Hg3S2F2 [I213], gap: HSE06; the Bethe-Salpeter equation (on r2SCAN's bands); E$_b$^BSE (lowest singlet exciton): 0.186 eV; energy offset ΔE of the lowest optically bright exciton from the lowest singlet state: 0.000 meV; E(S$_1$) − E(T$_1$): 27.0 meV
B1 Li1 O4 Si1 [I-4, tetragonal]; the Bethe-Salpeter equation (on r2SCAN's bands); E$_b$^BSE (lowest singlet exciton): 1.273 eV; energy offset ΔE of the lowest optically bright exciton from the lowest singlet state: 0.000 meV; energy of the first non-dark singlet exciton relative to the lowest singlet: 0.000 meV; first bright exciton's total oscillator strength: 1.33 per nm³; lowest bright exciton oscillator strength for optimally polarised light: 2.0 per nm³; E(S$_1$) − E(T$_1$): 292.8 meV
scheelite-type NaReO$_4$; the Bethe-Salpeter equation (on r2SCAN's bands); E$_b$^BSE (lowest singlet exciton): 2.566 eV; energy offset ΔE of the lowest optically bright exciton from the lowest singlet state: 456 meV; energy of the first non-dark singlet exciton relative to the lowest singlet: 170 meV; first bright exciton's total oscillator strength: 0.34 per nm³; lowest bright exciton oscillator strength for optimally polarised light: 1.0 per nm³; E(S$_1$) − E(T$_1$): 457.1 meV
vacancy-ordered double perovskite Cs2TeBr6 [Fm-3m], gap: HSE06; the Bethe-Salpeter equation (on r2SCAN's bands); E$_b$^BSE (lowest singlet exciton): 0.457 eV; energy offset ΔE of the lowest optically bright exciton from the lowest singlet state: 0.000 meV; first bright exciton's total oscillator strength: 1.06 per nm³; lowest bright exciton oscillator strength for optimally polarised light: 1.1 per nm³; E(S$_1$) − E(T$_1$): 820.0 meV
Li1 Na1 S1 [P4/nmm, tetragonal]; the Bethe-Salpeter equation (on r2SCAN's bands); E$_b$^BSE (lowest singlet exciton): 0.365 eV; energy offset ΔE of the lowest optically bright exciton from the lowest singlet state: 0.000 meV; first bright exciton's total oscillator strength: 3.19 per nm³; lowest bright exciton oscillator strength for optimally polarised light: 4.8 per nm³; E(S$_1$) − E(T$_1$): 55.5 meV
Ca2ScSbO6 [R3]; the Bethe-Salpeter equation (on r2SCAN's bands); E$_b$^BSE (lowest singlet exciton): 0.677 eV; energy offset ΔE of the lowest optically bright exciton from the lowest singlet state: 341 meV; energy of the first non-dark singlet exciton relative to the lowest singlet: 0.000 meV; first bright exciton's total oscillator strength: 0.15 per nm³; lowest bright exciton oscillator strength for optimally polarised light: 0.2 per nm³; E(S$_1$) − E(T$_1$): 143.3 meV
Cl6 K2 Ni1 [Fm-3m, cubic], gap: HSE06; the Bethe-Salpeter equation (on r2SCAN's bands); E$_b$^BSE (lowest singlet exciton): 0.597 eV; E(S$_1$) − E(T$_1$): 294.4 meV
Cs2 F6 He1 Si1 [Fm-3m, cubic]; the Bethe-Salpeter equation (on r2SCAN's bands); E$_b$^BSE (lowest singlet exciton): 1.914 eV; energy offset ΔE of the lowest optically bright exciton from the lowest singlet state: 507 meV; first bright exciton's total oscillator strength: 14.11 per nm³; lowest bright exciton oscillator strength for optimally polarised light: 14.1 per nm³; E(S$_1$) − E(T$_1$): 267.6 meV
Sr4OI6 [P63mc]; the Bethe-Salpeter equation (on r2SCAN's bands); E$_b$^BSE (lowest singlet exciton): 0.575 eV; energy offset ΔE of the lowest optically bright exciton from the lowest singlet state: 108 meV; energy of the first non-dark singlet exciton relative to the lowest singlet: 80 meV; first bright exciton's total oscillator strength: 0.28 per nm³; lowest bright exciton oscillator strength for optimally polarised light: 0.4 per nm³
Cl3 K1 [P2/m, monoclinic]; the Bethe-Salpeter equation (on r2SCAN's bands); E$_b$^BSE (lowest singlet exciton): 1.795 eV; energy offset ΔE of the lowest optically bright exciton from the lowest singlet state: 509 meV; first bright exciton's total oscillator strength: 12.54 per nm³; lowest bright exciton oscillator strength for optimally polarised light: 37.6 per nm³; E(S$_1$) − E(T$_1$): 718.6 meV
Cs1 In1 O2 [P4/nmm, tetragonal], gap: HSE06; the Bethe-Salpeter equation (on r2SCAN's bands); E$_b$^BSE (lowest singlet exciton): 0.385 eV; energy offset ΔE of the lowest optically bright exciton from the lowest singlet state: 88 meV; first bright exciton's total oscillator strength: 0.44 per nm³; lowest bright exciton oscillator strength for optimally polarised light: 0.7 per nm³; E(S$_1$) − E(T$_1$): 58.0 meV
Cu1 Se3 Th1 Tl1 [Cmcm, orthorhombic]; the Bethe-Salpeter equation (on r2SCAN's bands); E$_b$^BSE (lowest singlet exciton): 0.246 eV; E(S$_1$) − E(T$_1$): 30.2 meV
alpha-Al$_2$O$_3$ [R-3c, rhombohedral]; the Bethe-Salpeter equation (on r2SCAN's bands); E$_b$^BSE (lowest singlet exciton): 0.512 eV; energy offset ΔE of the lowest optically bright exciton from the lowest singlet state: 0.000 meV; energy of the first non-dark singlet exciton relative to the lowest singlet: 0.000 meV; first bright exciton's total oscillator strength: 2.20 per nm³; lowest bright exciton oscillator strength for optimally polarised light: 6.6 per nm³; vs measured: exciton binding = 0.13 eV (from a model of the critical points, by vacuum ultraviolet spectroscopy)
ZnAl2S4 [Fd-3m], gap: HSE06; the Bethe-Salpeter equation (on r2SCAN's bands); E$_b$^BSE (lowest singlet exciton): 0.152 eV
Cs2(N3)Br [I4/mmm], gap: G0W0; the Bethe-Salpeter equation (on r2SCAN's bands); E$_b$^BSE (lowest singlet exciton): 2.955 eV; energy offset ΔE of the lowest optically bright exciton from the lowest singlet state: 2445 meV; energy of the first non-dark singlet exciton relative to the lowest singlet: 2445 meV; E(S$_1$) − E(T$_1$): 1054.1 meV
Ga1 O6 Sr2 Ta1 [I4/m, tetragonal]; the Bethe-Salpeter equation (on r2SCAN's bands); E$_b$^BSE (lowest singlet exciton): 0.985 eV; energy offset ΔE of the lowest optically bright exciton from the lowest singlet state: 564 meV; first bright exciton's total oscillator strength: 0.99 per nm³; lowest bright exciton oscillator strength for optimally polarised light: 3.0 per nm³; E(S$_1$) − E(T$_1$): 263.3 meV
Ag1 La1 O2 [R-3m, rhombohedral]; the Bethe-Salpeter equation (on r2SCAN's bands); E$_b$^BSE (lowest singlet exciton): 0.564 eV; energy offset ΔE of the lowest optically bright exciton from the lowest singlet state: 0.000 meV; energy of the first non-dark singlet exciton relative to the lowest singlet: 0.000 meV; first bright exciton's total oscillator strength: 8.00 per nm³; lowest bright exciton oscillator strength for optimally polarised light: 12.0 per nm³
Cs1 F4 Tl3 [Cm, monoclinic]; the Bethe-Salpeter equation (on r2SCAN's bands); E$_b$^BSE (lowest singlet exciton): 0.595 eV; energy offset ΔE of the lowest optically bright exciton from the lowest singlet state: 0.000 meV; first bright exciton's total oscillator strength: 1.71 per nm³; lowest bright exciton oscillator strength for optimally polarised light: 5.1 per nm³; E(S$_1$) − E(T$_1$): 486.2 meV
PbFCl-type SrBrF; the Bethe-Salpeter equation (on r2SCAN's bands); E$_b$^BSE (lowest singlet exciton): 0.698 eV; energy offset ΔE of the lowest optically bright exciton from the lowest singlet state: 161 meV; first bright exciton's total oscillator strength: 10.65 per nm³; lowest bright exciton oscillator strength for optimally polarised light: 16.0 per nm³; E(S$_1$) − E(T$_1$): 181.8 meV
GaPO4 [I-4]; the Bethe-Salpeter equation (on r2SCAN's bands); E$_b$^BSE (lowest singlet exciton): 1.409 eV; energy offset ΔE of the lowest optically bright exciton from the lowest singlet state: 556 meV; first bright exciton's total oscillator strength: 2.56 per nm³; lowest bright exciton oscillator strength for optimally polarised light: 7.7 per nm³; E(S$_1$) − E(T$_1$): 312.8 meV